Computed values

compound & symmetry & case & method & remark & result & experimental value \\
\hline
NbVS2Se2 & P3m1 & at 1.5 GPa & LDA (VWN) & - & net spin moment 0.09 Bohr magnetons per atom & - \\
ScGa4AlN6 & Cm & - & DFT (PBE) & - & atomic volume 12.0 Å3/atom & - \\
CdCl2-type NiCl2 & - & +2% (0001) biaxial strain & r²SCAN+rVV10 & - & calculated energy gap 2.19 eV & unstrained NiCl2 (R-3m): band gap = 4.7 eV \\
PbF2 & P41212 & - & DFT (PBEsol) & - & ε(0) 18.8 & PbF2 (phase not stated): static permittivity = 26.3 (298 K) \\
NbCu & P4/mmm & - & PET-OMAD-S (machine-learned potential) & - & Voigt–Reuss–Hill shear modulus 53.53 GPa; VRH Young's modulus 144.9 GPa; elastic stiffness constant C11 214.8 GPa; elastic stiffness constant C12 161.8 GPa; elastic stiffness constant C13 120.0 GPa; elastic stiffness constant C33 247.6 GPa & - \\
Ni & Fm-3m & - & DFT (PBE) & - & DOS near E_F (about ±0.2 eV) 1.690 states/eV per atom; average Fermi velocity 2.850 10⁵ m/s; spin polarization near the Fermi level -79.81 %; Voigt–Reuss–Hill shear modulus 97.31 GPa; VRH Young's modulus 251.1 GPa; elastic stiffness constant C11 281.7 GPa & shear modulus = 75.8 GPa (fcc), Young's modulus = 205 GPa (fcc, polycrystal), C11 = 250 GPa (298 K) \\
ZrSSe & P3m1 & - & DFT-LDA & doubtful: the gap is so narrow that the bands may be inverted & electron effective mass 0.45 mₑ & - \\
InGa5N6 & Cm & +2% uniaxial deformation along [001] & GFN1-xTB (tight binding) & - & atomic volume 13.7 Å3/atom & - \\
CoCuAl2 & P4/mmm & -1.5% uniaxial deformation along [100] & DFT (PBE) & - & atomic volume 12.5 Å3/atom & - \\
PbSnSSe & R3m & +2% (0001) biaxial strain & DFT (PBEsol) & - & energy difference ΔE with respect to the unstrained lattice 4.731 meV/atom; avg. in-plane stress (+ = tension) 1.520 GPa & - \\
SiO2 & Ima2 & +1.5% uniaxial deformation along [100], cell otherwise fixed & DFT (PBEsol) & - & energy difference ΔE with respect to the unstrained lattice 0.421 meV/atom; uniaxial stress (tension positive) 0.861 GPa & - \\
Pb2TiSnO6 & Fm-3m & +2% uniaxial deformation along [110] & DFT-LDA & - & calculated energy gap 2.21 eV & - \\
InVP2Br2 & P-6m2 & -1% (0001) biaxial strain & PBE+D3(BJ) & - & perpendicular strain ε_⊥ along the (0001) normal 0.236 % & - \\
4H-SiC & P6_3mc & relaxed from P63mc polymorph 1 & DFT (PBEsol) & - & ΔE_f -0.27 eV per atom & formation enthalpy = -66.6 kJ/mol (4H) \\
anti-NiAs-type NbN & - & under 20 GPa & r2SCAN meta-GGA & - & DOS near E_F (about ±0.2 eV) 0.171 states/eV per atom; average Fermi velocity 4.792 10⁵ m/s & - \\
Ba2CaHf3O9 & P4/mmm & - & DFT (PBE) & - & atomic volume 14.5 Å3/atom & - \\
KTiSe2 & R3m & - & PET-OMat-S (machine-learned potential) & - & atomic volume 24.5 Å3/atom & - \\
LiNi2BiO4 & C2/m & - & r2SCAN meta-GGA & - & net spin moment 0.12 Bohr magnetons per atom & - \\
zinc blende InP & - & -1% (001) biaxial strain & DFT (PBEsol) & - & D_calc 4.833 g/cm^3; ⟨d_NN⟩ 2.534 Å; minimum distance from P to its nearest neighbors 2.534 Å; longest P bond length in the first coordination shell 2.534 Å; perpendicular strain ε_⊥ along the (001) normal 1.111 % & unstrained InP (zincblende, F-43m): density = 4.783 g/cm³ \\
TiS2 & - & sheet & PET-OMat-S (machine-learned potential) & - & average in-plane Young's modulus of the sheet 68.28 N/m & - \\
SnSi3O8 & C2/m & +2% uniaxial deformation along [010], cell otherwise fixed & PET-OMat-S (machine-learned potential) & - & energy difference ΔE with respect to the unstrained lattice 6.158 meV/atom; uniaxial stress (tension positive) 10.70 GPa & - \\
IrCu & R-3m & - & PW91 & doubtful: it includes the strain energy of another functional's geometry & E − E(C2/m) -361.4 meV/atom & - \\
Sn3Se4S2 & - & sheet, uniaxial strain ε_yy = +2%, y in-plane and ⊥ shortest lattice vector & DFT (PBEsol) & - & IP 6.22 eV & - \\
BiAlO3 & R3m & +1% (0001) biaxial strain & GLLB-SC & - & electron effective mass 0.36 mₑ & - \\
AuHgSn8 & C222 & +1.6% uniaxial deformation along [100] & PET-MAD-S 1.6 (machine-learned potential) & - & energy difference ΔE with respect to the unstrained lattice 0.806 meV/atom; uniaxial stress (tension positive) 0.610 GPa & - \\
Na2O6BrCl & Cm & - & DFT (PBE) & - & ΔE_f -0.64 eV per atom & - \\
BaBiO2Cl & Cmcm & -1% biaxial strain in the (001) plane & DFT-LDA & - & calculated E_g^dir 3.301 eV & unstrained BaBiO2Cl (Cmcm): band gap = 3.71 eV (powder, UV-vis diffuse reflectance) \\
VS2 & - & sheet & WC & doubtful & net spin moment 0.00 Bohr magnetons per atom & - \\
TiRuIr2O8 & Pmmm & - & MACE-MPA-0 (machine-learned potential) & - & atomic volume 11.0 Å3/atom & - \\
CrTiN2 & P6_3/mmc & - & DFT (PBE) & - & D_calc 5.736 g/cm^3; ⟨d_NN⟩ 2.084 Å; a-axis length 2.873 Å; unit-cell parameter c 10.36 Å; mean distance between the titanium site and the 6 closest atoms 2.147 Å & - \\
Co2NiSi6 & I4/mmm & +1% (001) biaxial strain & GFN1-xTB (tight binding) & - & energy difference ΔE with respect to the unstrained lattice 1.198 meV/atom; avg. in-plane stress (+ = tension) 1.187 GPa & - \\
WMoAl4 & F222 & - & SevenNet-l3i5 (machine-learned potential) & - & atomic volume 15.5 Å3/atom & - \\